crystal; space group; case; functional; remark; result; measured
Mn2PCl; P3m1; spins alternating (0001) planes; TPSS; -; "DOS within ~0.2 eV of E_F 0.553 states/eV per atom; average Fermi velocity 1.909 10⁵ m/s; spin polarization near the Fermi level -1.86 %; largest local magnetic moment (spin contribution) 3.521 μ_B"; -
trigonal NbMoHfS₆; P3m1; -; PBE+D3(BJ); -; DOS within ~0.2 eV of E_F 0.394 states/eV per atom; -
trigonal GeSi₄C₄Sn; P3m1; -; r2SCAN+rVV10; doubtful; DOS within ~0.2 eV of E_F 0.158 states/eV per atom; -
InSbSe3; C2/m; -; r2SCAN; -; DOS within ~0.2 eV of E_F 0.167 states/eV per atom; -
hexagonal BiNi₂Sb; P-6m2; using the Pd₂BiSb cell parameters; PBEsol; -; "DOS within ~0.2 eV of E_F 0.744 states/eV per atom; average Fermi velocity 5.116 10⁵ m/s"; -
hexagonal WTiTe₄; P-6m2; using the NbWTe₄ cell parameters; LDA (VWN); -; DOS within ~0.2 eV of E_F 0.385 states/eV per atom; -
rock salt ZrN; -; -; r2SCAN+rVV10; -; "DOS within ~0.2 eV of E_F 0.321 states/eV per atom; average Fermi velocity 10.56 10⁵ m/s; Hill-averaged shear modulus G_H 158.7 GPa; modulus of elasticity (Hill average) 397.9 GPa; C11 572.3 GPa; C12 117.4 GPa"; shear modulus = 153 GPa (rock salt, average shear modulus), Young's modulus = 510 GPa (fcc), C11 = 471 GPa (rock salt), C12 = 88 GPa (295 K, neutron scattering)
ScZrTaV; Pmm2; -; revPBE; -; "DOS within ~0.2 eV of E_F 1.042 states/eV per atom; average Fermi velocity 3.172 10⁵ m/s"; -
monoclinic WNbAsP₃; Cm; biaxially strained by +1.2% in the (001) plane; rev-vdW-DF2; -; "DOS within ~0.2 eV of E_F 0.462 states/eV per atom; E_strain 4.001 meV/atom; average in-plane stress (tensile positive) 2.935 GPa"; -
B2 NiAl; Pm-3m; -; PBEsol; -; "DOS within ~0.2 eV of E_F 0.410 states/eV per atom; average Fermi velocity 7.421 10⁵ m/s"; -
LaSc; P4/mmm; -; r2SCAN; doubtful: it relaxed to a cell whose proportions differ from the given one's by over 8%; "DOS within ~0.2 eV of E_F 1.115 states/eV per atom; average Fermi velocity 4.054 10⁵ m/s"; -
TaReS2Se2; P3m1; -; LDA; -; "DOS within ~0.2 eV of E_F 0.767 states/eV per atom; largest local magnetic moment (spin contribution) 0.000 μ_B"; -
hexagonal NiAlCo₂; P-6m2; -; PBE; -; "DOS within ~0.2 eV of E_F 1.186 states/eV per atom; average Fermi velocity 1.896 10⁵ m/s; spin polarization near the Fermi level -63.85 %; largest local magnetic moment (spin contribution) 1.403 μ_B; orientationally averaged unscreened plasma frequency 4.753 eV; ħω_p,ab 4.864 eV"; -
tetragonal ZrS; P4/nmm; -; r2SCAN; -; "DOS within ~0.2 eV of E_F 0.623 states/eV per atom; average Fermi velocity 5.069 10⁵ m/s"; -
WSb2; Pnnm; -; r2SCAN; -; DOS within ~0.2 eV of E_F 0.710 states/eV per atom; -
marcasite-type NiAs₂; -; -; r2SCAN+rVV10; -; DOS within ~0.2 eV of E_F 0.354 states/eV per atom; -
tetragonal HfTiCN; P4/mmm; uniaxial strain ∥ [001]: -0.8%; PBE; -; "DOS within ~0.2 eV of E_F 0.307 states/eV per atom; average Fermi velocity 6.416 10⁵ m/s; E_strain 1.269 meV/atom; uniaxial stress (+ tensile, − compressive) -4.583 GPa"; -
Ge5Si2C3; Cm; -; PBEsol; -; DOS within ~0.2 eV of E_F 0.281 states/eV per atom; -
tetragonal MoGeSi; P4/mmm; biaxially strained by +0.75% in the (001) plane; PBEsol; -; "DOS within ~0.2 eV of E_F 0.140 states/eV per atom; E_strain 1.970 meV/atom; average in-plane stress (tensile positive) 3.290 GPa"; -
epsilon-TaN; P-62m; -; LDA; -; "DOS within ~0.2 eV of E_F 0.095 states/eV per atom; Hill-averaged shear modulus G_H 204.1 GPa; modulus of elasticity (Hill average) 511.6 GPa; C11 582.3 GPa; C12 237.6 GPa; C13 184.7 GPa"; Young's modulus = 575.65 GPa (ε, 293 K)
monoclinic Ni₃CoGe₂Si₂; Pm; biaxially strained by +1.5% in the (001) plane; r2SCAN; -; DOS within ~0.2 eV of E_F 0.273 states/eV per atom; -
trigonal Sn₃Si₅; P3m1; -; r2SCAN; -; DOS within ~0.2 eV of E_F 0.042 states/eV per atom; -
monoclinic Sn₂Fe₅MnGe₂; Cm; -; RPBE; -; "DOS within ~0.2 eV of E_F 0.540 states/eV per atom; spin polarization near the Fermi level -4.77 %; largest local magnetic moment (spin contribution) 2.254 μ_B"; -
rhombohedral TaTiC₂; R-3m; -; LDA; -; "DOS within ~0.2 eV of E_F 0.294 states/eV per atom; average Fermi velocity 6.798 10⁵ m/s"; -